Calculated properties

[r²SCAN] NbPt2 [Immm], +3% [010] uniaxial strain (remark: without LO-TO splitting): maximum zone-center phonon frequency (no LO-TO splitting) = 185 cm^-1
[MS0] BaNi2O7Sn2 [I4/mmm] (remark: not the ground state; doubtful: it includes the strain energy of another functional's geometry): formation energy per atom = -1.84 eV atom⁻¹
[PBEsol] Ge7Si3 [Imm2]: v_t (polycrystal) = 3.462 km/s, elastic-constant Debye temperature T_D = 407.5 K
[PBEsol] rutile O2Sn [P42/mnm]: lowest optical phonon frequency at Γ (imaginary shown as negative) = 102.8 cm^-1, directionally averaged lattice thermal conductivity κ_L at room temperature = 38.44 W/m·K, κ_lat ⊥ c at room temperature = 32.10 W/m·K, κ_L,c(300 K) = 51.13 W/m·K, isotropic average of the lattice thermal conductivity tensor at room temperature in the absence of isotopic disorder = 40.56 W/m·K [lab value: thermal conductivity = 0.295 W/(cm K) (ceramic, 314.6 K, 98 wt% O2Sn, bulk density 6.62 g/cm3), thermal conductivity = 55 W/(m K) (rutile, in the basal plane), thermal conductivity = 98 W/(m K) (along c, 300 K)]
[PET-MAD-S 1.6 (machine-learned potential)] Au3CdY4 [P4/mmm]: lowest optical phonon frequency at Γ (imaginary shown as negative) = 37.33 cm^-1
[PET-OMat-S (machine-learned potential)] CaMnO6SeSr [I-4] (remark: not the ground state; doubtful: the cell and its end members may not have kept one structure): Sr2MnSeO6–Ca2MnSeO6 mixing energy (I4/m endmembers as reference) = 6.396 meV per atom
[mBEEF] SnZnZr4 [I422] (remark: doubtful: it includes the strain energy of another functional's geometry): formation energy per atom = -0.36 eV atom⁻¹
[r²SCAN] Ruddlesden–Popper O7Sr3Ti2, -1.6% equibiaxial strain in (001): lowest optical phonon frequency at Γ (imaginary shown as negative) = 96.78 cm^-1, orientationally averaged electronic relative permittivity ε_r,∞ = 4.921, mean long-wavelength refractive index = 2.218, birefringence Δn (n_e − n_o) = -0.063 [lab value: unstrained O7Sr3Ti2 (I4/mmm): electronic permittivity = 4.7 (powder, infrared reflectivity fit)]
[PBEsol] AgTe2 [C2/c]: mean atomic volume = 25.8 A^3/atom
[r2SCAN+SOC] AuBaLa2 [P4mm]: mean atomic volume = 36.1 A^3/atom
[PBE0+SOC] F6PbZn [R-3], +1% [1-100] uniaxial strain: calculated minimum vertical band gap = 4.950 eV, strain-induced change in total energy = 0.122 meV per atom, stress along the uniaxial loading direction (positive for tension) = 0.260 GPa
[r²SCAN] CsLiMnTe2 [I-4m2] (remark: not the ground state): net magnetization = 1.00 μB/atom
[BEEF-vdW] CaGeIn2Si [C2/m]: formation energy per atom = -0.16 eV atom⁻¹
[HSE06] GeLa2Rh3 [R-3m], -1.5% equibiaxial strain in (0001): mean atomic volume = 18.5 A^3/atom
[PBEsol] MnP-type PdSi [Pnma], -3.6% equibiaxial strain in (100) (remark: without LO-TO splitting): maximum zone-center phonon frequency (no LO-TO splitting) = 397 cm^-1
[HSE06] cubic SiV3, uniaxial ε_[110] = -3%, ε_⊥ = 0: electronic DOS in a window of about ±0.2 eV centered on the Fermi energy = 0.828 states/eV per atom, strain-induced change in total energy = 4.131 meV per atom, stress along the uniaxial loading direction (positive for tension) = -6.351 GPa